First-principles data

revPBE+D3 gives the thallium copper niobium selenide Tl3CuNb2Se12 (P21/c, monoclinic) (remark: D3 may have made this false) a cell length a of 9.557 Å, a unit cell dimension b of 13.256 Å, a c lattice constant of 16.949 Å and a lattice angle β of 118.36 °.

PBE+D3 predicts that Zn2P2S6 (C2/m) has a mean atomic volume of 19.4 Å³ per atom.

r2SCAN predicts that the Ta-Pt compound TaPt3 (P21/m, monoclinic) has a mean atomic volume of 15.7 Å³ per atom. As measured, it has a volume of 15.35 Å³/atom (diffraction).

r2SCAN+rVV10 predicts that the Sc-Sn compound Sc5Sn3 (P63/mcm, hexagonal) has an atomization energy per atom of 4.72 eV/atom.

HSEsol predicts that hcp cadmium has a mean atomic volume of 21.0 Å³ per atom. In experiments on it, the volume is 21.59 Å³/atom (diffraction).

rev-vdW-DF2 gives olivine-type lithium nickel phosphate a mean atomic volume of 9.8 Å³ per atom. Experiment gives LiNiPO4 (Pnma) a volume of 9.81 Å³/atom (diffraction).

AM05 predicts that perovskite KTO has a mean atomic volume of 12.7 Å³ per atom. As measured, it has a volume of 12.69 Å³/atom (298 K, diffraction).

r2SCANh predicts that orthorhombic lanthanum scandate has a heat of formation of -3.87 eV/atom.

r2SCANh gives strontium selenate (P21/c, monoclinic) a calculated smallest direct gap of 5.80 eV.

LDA gives barium magnesium fluoride (Cmc21, orthorhombic) a mean atomic volume of 13.6 Å³ per atom. Experiment gives it a volume of 14.44 Å³/atom (100 K, diffraction).

rev-vdW-DF2 gives ZnSb2O6 (P42/mnm) a heat of formation of -1.50 eV/atom.

B3LYP predicts that Gd4GaSbS9 (Aea2, orthorhombic) (on the r2SCAN structure) has a calculated smallest direct gap of 3.60 eV. Experiment gives Gd4GaSbS9 (Aea2) a band gap of 2.41 eV (orthorhombic).

r2SCAN gives antimony sulfobromide (Pnma, orthorhombic) a mean atomic volume of 28.3 Å³ per atom. Experimentally, SbSBr (Pnma) has a volume of 26.75 Å³/atom (diffraction).

RPBE gives vacancy-ordered double perovskite Cs2SnBr6 (Fm-3m) a cell length a of 11.847 Å. Experimentally, Cs2SnBr6 (Fm-3m) has a = 10.79 Å (J1_1 (K2PtCl6 type), diffraction).

RPBE predicts that rhenium trichloride (R-3m, rhombohedral) (remark: it relaxed far from the starting structure) has a mean atomic volume of 35.6 Å³ per atom. In experiments on it, the volume is 26.13 Å³/atom (diffraction).

PBEsol, harmonic, on the crystal relaxed again in that gives AgGaTe2 (I-42d) (remark: without LO-TO splitting) a highest-frequency Γ mode without LO–TO splitting of 200 1/cm.

LAK predicts that cobalt bromide (P-3m1, trigonal) has a bulk modulus B0 of 24 GPa. Measurements on it find a bulk modulus of 24.9 GPa.

PET-OMat (a learned potential that was trained on PBE), at its own relaxed structure and not DFT's predicts that rock-salt LaS (Fm-3m) has a heat of formation of -2.16 eV/atom. Experimentally, LaS (Fm-3m) has a formation enthalpy of -472 kJ/mol, or -2.45 eV/atom (298 K, solution calorimetry).

SCAN gives L12 CrPt3 (Pm-3m) a Cr spin moment of 3.00 Bohr magnetons and a Pt spin moment of 0.04 Bohr magnetons. Experimentally, it has an ordered moment of 2.88 μB (for Cr, polarized neutron diffraction) and an ordered moment of 0.27 μB (Cu3Au (L1_2) type, for Pt, 298 K, antiparallel to Cr moment, neutron diffraction).

vdW-DF-cx predicts that γ-copper iodide has a shear modulus of a randomly oriented polycrystal of 14.6 GPa, a tensile modulus (isotropic) of 39.5 GPa, an isotropic Poisson's ratio of 0.357, an elastic modulus C11 of 56.9 GPa, an elastic modulus C12 of 40.4 GPa and an elastic modulus C13 of 40.4 GPa. Measurements on CuI (F-43m) find a C11 of 45.1 GPa (sphalerite) and a C12 of 30.7 GPa (sphalerite).

PBEsol predicts that half-Heusler YNiSb has a cell length a of 6.270 Å. When YNiSb (F-43m) is measured, a = 6.312 Å (diffraction).

QSGW gives antifluorite sodium selenide (on the r2SCAN+rVV10 structure) a calculated bandgap of 5.11 eV.

rVV10 gives the lead bismuth selenide Pb7Bi4Se13 (C2/m, monoclinic) a mean atomic volume of 30.7 Å³ per atom. When Pb7Bi4Se13 (C2/m) is measured, the volume is 28.43 Å³/atom (100 K, diffraction).

r2SCAN, corrected for spin-orbit coupling predicts that Ag7PbP3S12 (P21/c, monoclinic) has a heat of formation of -0.30 eV/atom.

optB86b-vdW predicts that Na2In2SiS6 (Cc, monoclinic) has a mean atomic volume of 24.8 Å³ per atom. In the lab, it shows a volume of 24.43 Å³/atom (293 K, diffraction).

r2SCAN+D3 predicts that ytterbium (Fm-3m, cubic) has a cell length a of 5.140 Å. In experiments on it, a = 5.46 Å (fcc, 298 K).

RPBE predicts that alpha-magnesium hydride has a mean atomic volume of 10.6 Å³ per atom. In experiments on it, the volume is 10.27 Å³/atom (diffraction).

BLYP predicts that the lutetium nickel silicide LuNiSi3 (Cmmm, orthorhombic) has a heat of formation of -0.46 eV/atom.

LDA gives hcp terbium (P63/mmc, hexagonal) a mean atomic volume of 28.8 Å³ per atom. As measured, Tb (P63/mmc) has a volume of 32.13 Å³/atom (diffraction).

PET-OMat (a learned potential that was trained on PBE), at its own relaxed structure and not DFT's predicts that B2 IrAl has a mean atomic volume of 13.7 Å³ per atom.

DD-RSH-CAM with spin-orbit coupling predicts that α-rhodium(III) oxide (on the r2SCAN structure) has a calculated smallest direct gap of 2.77 eV. Measurements on Rh2O3 (III, Pbca) find a band gap of 1.2 eV.

PBEsol predicts that stibnite Sb2S3 (Pnma) has a shear modulus of a randomly oriented polycrystal of 17.7 GPa, a tensile modulus (isotropic) of 44.4 GPa, an isotropic Poisson's ratio of 0.254, an elastic modulus C11 of 32.1 GPa, an elastic modulus C12 of 17.1 GPa and an elastic modulus C13 of 13.8 GPa.